Simulation summary

Calculations on In2LaCsBr6 [R3, No. 146] with GW (G0W0@r2SCAN) yield a computed lowest direct bandgap of 5.333 eV.
Calculations on Li2Ga2Se3Te [C2] with HSE yield a computed lowest direct bandgap of 2.922 eV.
With HSE, we obtain for WZn3N4 [I-42m, No. 121] (-3% biaxial strain in the (100) plane, other dimensions held) a computed lowest direct bandgap of 3.544 eV.
With HSE06@PBE, we obtain for fluorite-type strontium dichloride [Fm-3m, No. 225] a computed lowest direct bandgap of 6.847 eV. In experiments on it, the band gap is 7.5 eV (Cl K and L2).
Calculations on LuScV2O8 [I-4] with DD-RSH-CAM yield a computed lowest direct bandgap of 5.069 eV.
With WC, we obtain for disilicon dinitride oxide (Si2N2O) [Cmc2_1, No. 36] (-1.6% biaxial strain in the (100) plane) a computed lowest direct bandgap of 5.316 eV.
With HISS, we obtain for Al4InPAs4 [R3m, No. 160] (-0.75% uniaxial strain along [0001]) a computed lowest direct bandgap of 2.302 eV.
With HSE06+D3(BJ), we obtain for SnPtS4 [P-3m1] a computed lowest direct bandgap of 2.282 eV.
Calculations on GaBNAs [P-6m2] (at 1 GPa) with r2SCAN+rVV10 yield a computed lowest direct bandgap of 0.403 eV.
Calculations on ordered In0.2Ga0.8N [I-4m2, No. 119] with r2SCAN+SOC yield a computed lowest direct bandgap of 1.372 eV. Experimentally, In0.2Ga0.8N (alloy, P63mc) has a band gap of 2.58 eV (film, 51 nm, band-edge photoluminescence peak).
Calculations on Mg2Cd3S5 [R3m] (+1.5% biaxial strain in the (0001) plane) with MN15 yield a computed lowest direct bandgap of 3.992 eV.
With GGA-PBEsol, we obtain for aluminium orthovanadate (AlVO4) [F-43m, No. 216] a computed lowest direct bandgap of 3.595 eV.